Computed values

With PET-OMAD-S (machine-learned potential), we obtain for MoSiC2 (space group P63mc) a G$_{VRH}$ of 77.69 GPa, a Hill-averaged Young's modulus of 207.6 GPa, an elastic stiffness coefficient c$_{11}$ of 304.0 GPa, an elastic stiffness coefficient c$_{12}$ of 127.9 GPa, an elastic stiffness coefficient c$_{13}$ of 168.2 GPa and an elastic stiffness coefficient c$_{33}$ of 391.3 GPa.
In experiments on SiO2 (Cc), the formation enthalpy is -907.4 kJ/mol (298.15 K, assessed thermochemical data). With GGA-PBE, we obtain for monoclinic SiO$_2$ (space group Cc) an E$_f$ of -2.80 eV atom⁻¹.
With GGA-PBEsol, we obtain for orthorhombic Zn$_5$S$_2$Se$_2$Te (space group Imm2) a frequency of the lowest Γ-point optical mode (negative values denote imaginary frequencies) of 47.53 cm^-1.
With HSE06@PBE, we obtain for a sheet of AsN (space group Cmc21) (1 layer) an E$_{vac}$ − E$_{CBM}$ of 2.88 eV.
With GGA-PBE, we obtain for orthorhombic WMoO$_6$ (space group Pmn2$_1$) a direction-averaged hole mass m$_h$ (harmonic mean) of 1.772 m0.
Calculations on tetragonal Y$_2$Bi$_3$SbO$_8$Br$_2$ (space group I4mm) with r2SCAN meta-GGA yield an electron effective mass m* of 0.27 m0.
Calculations on a Sn substitutional on Zr (Sn$_{\mathrm{Zr}}$) in rhombohedral Zr$_3$N$_2$ (space group R$\bar{3}$c) (8.33% Sn) with GGA-PBE yield a density of electronic states g(E) within roughly 0.4 eV on either side of the Fermi level of 0.470 states/eV per atom.
With GGA-PBEsol, we obtain for monoclinic Li$_4$H$_8$O$_4$I$_3$Cl (space group Pm) an E$_f$ of -1.29 eV atom⁻¹.